DFT results

With PBEsol, we obtain for GaInSTe [Pm, No. 6] (under biaxial strain of +2% in the (001) plane) a volume of 26.6 Å³/atom.
Calculations on Ni<sub>2</sub>SeO [Fmmm, No. 69] with r2SCAN yield a volume of 13.8 Å³/atom.
Calculations on Mg2NiPd [Fm-3m] (on the lattice of Mg2NiCu) with r2SCAN yield a net moment of 0.06 μB/atom.
Calculations on Ni3As2O8 [P-1] with r2SCAN yield an energy of formation of -1.22 eV/atom. In the lab, Ni3As2O8 (phase not stated) shows a formation enthalpy of -1849.3 kJ/mol (298.15 K).
With PBEsol, we obtain for BaCs<sub>2</sub>Cl<sub>2</sub>Br<sub>2</sub> [I4/mmm, No. 139] (remark: without LO-TO splitting) a top optical phonon of 231 cm-1.
Calculations on Hf<sub>2</sub>N<sub>2</sub>O [I4/mmm, No. 139] with PBEsol yield a shear modulus (Hill average) of 43.66 GPa, a Young's modulus (Hill average) of 120.7 GPa, an elastic constant C11 of 210.2 GPa, an elastic constant C12 of 147.2 GPa and an elastic constant C13 of 136.5 GPa.
With r2SCAN, we obtain for Sn<sub>4</sub>Fe<sub>2</sub>RuIrSr<sub>2</sub> [C222, No. 21] (same cell size and shape as Sr<sub>2</sub>IrRuFe<sub>2</sub>Ge<sub>4</sub>) a net moment of 0.51 μB/atom.
Calculations on Sc<sub>2</sub>Mg<sub>3</sub> [R-3m, No. 166] with r2SCAN (remark: without LO-TO splitting) yield a top optical phonon of 245 cm-1.
Calculations on SnLa<sub>2</sub>MgO<sub>6</sub> [R-3, No. 148] (uniaxial strain ∥ [0001]: +2.4%) with HISS yield a lowest optical phonon at the zone centre (negative if imaginary) of -62.41 cm⁻¹.
With r2SCAN, we obtain for KAgH<sub>2</sub> [R3m, No. 160] an energy of formation of 0.26 eV/atom.
With non-SCC DFTB (tight binding), we obtain for β-cristobalite SiO<sub>2</sub> [I-42d, No. 122] a volume of 14.1 Å³/atom. As measured, SiO2 (P3121) has a volume of 12.58 Å³/atom (diffraction).
With MACE-MPA-0+D3(BJ) (machine-learned potential), we obtain for AlPOSe<sub>3</sub> [P1, No. 1] (remark: without LO-TO splitting) a top optical phonon of 909 cm-1.
Calculations on K3RbSr4Bi4 [I4mm] with DD-RSH-CAM yield a calculated band gap of 1.46 eV.
Calculations on Zn<sub>5</sub>S<sub>3</sub>SeTe [R3m, No. 160] (under biaxial strain of +3% in the (10-10) plane) with PBEsol yield a lowest optical phonon at the zone centre (negative if imaginary) of 35.66 cm⁻¹.
With r2SCAN, we obtain for alpha-Zn2V2O7 [C2/c] (+0.75% shear strain between [010] and [100]) (remark: without LO-TO splitting) a top optical phonon of 979 cm-1.
Calculations on Cd<sub>2</sub>YAsO<sub>6</sub> [R3, No. 146] with r2SCAN yield a volume of 12.1 Å³/atom.
Calculations on NiPdGe [P4/nmm, No. 129] with r2SCAN yield a resistivity times mean free path, ρλ (along c) of 31.63 10⁻¹⁶ Ω m².
With vdW-DF, we obtain for In5AsSb4 [Imm2] (remark: doubtful: it includes the strain energy of another functional's geometry) an energy of formation of -0.13 eV/atom.
Calculations on CaBa<sub>2</sub>F<sub>6</sub> [Immm, No. 71] with WC yield an energy of formation of -4.01 eV/atom.
Calculations on ScBr2Cl [C2/m] with vdW-DF2 (remark: doubtful) yield a mean electron mass of 1.93 m_e.
With SCAN+rVV10, we obtain for Ir<sub>3</sub>Ru<sub>3</sub>Ti<sub>3</sub>CdMg<sub>2</sub> [Imm2, No. 44] a density of states within about 0.4 eV of the Fermi level of 0.699 states/eV per atom.
With BEEF-vdW, we obtain for NbPt3S8 [P-3m1] (remark: doubtful: it relaxed to a cell whose proportions differ from the given one's by over 8%) a lowest optical phonon at the zone centre (negative if imaginary) of -120.1 cm⁻¹.
With PBEsol, we obtain for GaO [Imm2] (+1% uniaxial strain along [010]) an energy relative to the unstrained cell of 0.435 meV/atom and a uniaxial stress, positive in tension of 0.914 GPa.
With HSE03, we obtain for InAl4Sb5 [I-4m2] (-0.8% biaxial strain in the (001) plane) a calculated band gap of 1.48 eV.